Calculations on Al5CuO8 (F-43m) with HSE06 yield a computed band gap of 2.76 eV.
With HSE06, we obtain for Co2Sr2Ba3N4 (P21/c) a computed band gap of 0.90 eV.
Calculations on monoclinic hafnia with HSE06 yield a computed band gap of 5.69 eV. As measured, it has a band gap of 6.0 eV (monoclinic, approximate).
Calculations on ε-gallium(II) selenide with HSE06 yield a computed band gap of 1.75 eV. As measured, it has a band gap of 2.0 eV (300 K).
With HSE06+D3, we obtain for CuAsTeSe (Pnma) a computed band gap of 0.97 eV.
With HSE06, we obtain for Ni2W(CN)8 (I4/mcm) a computed band gap of 2.53 eV.
Calculations on NbTi (Cmmm) with r²SCAN yield a computed band gap of 0.00 eV.
With r²SCANh, we obtain for TiB2O5 (Amm2) a computed band gap of 4.09 eV.
Calculations on AlCaSiH (P3m1) with HSE06 yield a computed band gap of 0.89 eV.
Calculations on Nb2TiZrO6N2 (P-1) with r²SCAN yield a computed band gap of 2.37 eV.
With r²SCAN, we obtain for Ca5Sm2Rh (R-3m) (no spin) (remark: 4f levels left out) a computed band gap of 0.00 eV.
With HSE06, we obtain for ReDy6O12 (R-3) (remark: 4f levels left out) a computed band gap of 1.64 eV.
Calculations on Na2W2O7 (sodium ditungstate) (Cmc21) with r²SCAN yield a computed band gap of 2.64 eV.
Calculations on ScPb6As7 (R-3) with revTPSS yield a computed band gap of 0.00 eV.
Calculations on OF2 (oxygen difluoride) (Imm2) with HSE06 yield a computed band gap of 5.05 eV.
With HSE06, we obtain for MgZrB2O6 (R-3) a computed band gap of 6.07 eV.
Calculations on SnCaRb2Te4 (I-42m) with HSE06 yield a computed band gap of 1.93 eV.
Calculations on AlCdSiAs3 (I-42d) with HSEsol yield a computed band gap of 1.80 eV.
Calculations on TaLuBa2S6 (P21/c) with HSE06 yield a computed band gap of 1.83 eV.
With HSE06, we obtain for Rb2Te2 (Pbam) a computed band gap of 0.99 eV.
Calculations on TiMn2O6 (P42/mnm) with HSE06 yield a computed band gap of 1.92 eV.
With HSE06, we obtain for CuAs2 (Pca21) a computed band gap of 1.03 eV.
With HSE06, we obtain for SnHgAgBa4Sb (R3m) a computed band gap of 0.22 eV.
With revTPSS, we obtain for Pb2Ca6ON (Fm-3m) a computed band gap of 0.00 eV.
Calculations on Mo4N2H (I-4m2) with r²SCAN yield a computed band gap of 0.00 eV.
Calculations on Bi8Sn2AuRh9Zr6Hf4 (P-4) with HSE06 yield a computed band gap of 1.21 eV.
Calculations on FeTi6SbO16 (C2/m) with r²SCAN+U yield a computed band gap of 2.30 eV.
Calculations on V3Hg2Ba2TlO12 (I41/acd) with HSE06 yield a computed band gap of 3.23 eV.
With r²SCAN, we obtain for Co5Mn6Ge (Cmmm) a computed band gap of 0.00 eV.
With HSE06, we obtain for zinc rhodium oxide spinel a computed band gap of 2.90 eV. Experimentally, it has an optical gap of 2.1 eV (absorption onset, p-type).
With HSE06, we obtain for Ho6PoO12 (R-3) (remark: 4f levels left out) a computed band gap of 2.77 eV.
With HSE06, we obtain for SnGa2Tc (P21/c) a computed band gap of 0.79 eV.